First-principles data

tetragonal BiIO by HSE06+D3 => calculated band gap 2.4 eV; vs lab value: band gap = 1.74 eV (matlockite, indirect)
CuF6Ni (space group R-3) by HSE06 => calculated band gap 1.4 eV
C2CeNi (space group Cc) by r2SCAN => calculated band gap 0.0 eV
Al2CaNi3 (space group P6/mmm) by r2SCAN => calculated band gap 0.0 eV
Au4ClI3 (space group Imm2) by HSE06 => calculated band gap 2.2 eV
CuRbSe3Zr (space group Cmcm) by HSE06 => calculated band gap 1.0 eV; vs lab value: band gap = 0.95 eV (diffuse reflectance)
Cu2GeO4 (space group P2/m) by r2SCAN => calculated band gap 0.7 eV
Br3CdLi (space group P3m1) by HSE06 => calculated band gap 3.7 eV
BiGaO3 (space group Cm) by DD-r2SCANH with spin-orbit coupling => calculated band gap 3.5 eV
Fr4S5Sb2 (space group C2) by r2SCAN+rVV10 => calculated band gap 2.7 eV
CdO10P2V2 (space group P2_1/c) by r2SCAN+U => calculated band gap 1.9 eV
AlHo3S6 (space group R3) by HSE06 (remark: 4f levels left out) => calculated band gap 3.1 eV
CRe2SiU (space group Cmcm) by r2SCAN => calculated band gap 0.0 eV
AlNaO2 (space group P4_12_12) by DD-r2SCANH => calculated band gap 7.9 eV
Ni2SiS4 (space group P4/nmm) by r2SCAN+rVV10 => calculated band gap 0.6 eV
Mg2S4Si (space group I-42m) by r2SCANh => calculated band gap 4.8 eV
AcF3 (space group P63/mmc) by HSE06 => calculated band gap 9.1 eV
Bi5Se12Y3 (space group R3m) by HSE06 => calculated band gap 1.5 eV
Ba2Cd2Sb3 (space group C2/m) by HSEsol => calculated band gap 0.5 eV
AgAuBr4 (space group C2/c) by HSE06 => calculated band gap 1.2 eV
Tl2HgGeTe4 (space group I-42m) by HSE06 => calculated band gap 0.7 eV
C2F2O6Pb3 (space group C2/m) by HSE06 => calculated band gap 4.8 eV
HgSiTe4Tl2 (space group P4/nbm) by HSE06 => calculated band gap 0.8 eV
CaCs2F6Mg (space group P6_3/mmc) by r2SCAN0 => calculated band gap 10.5 eV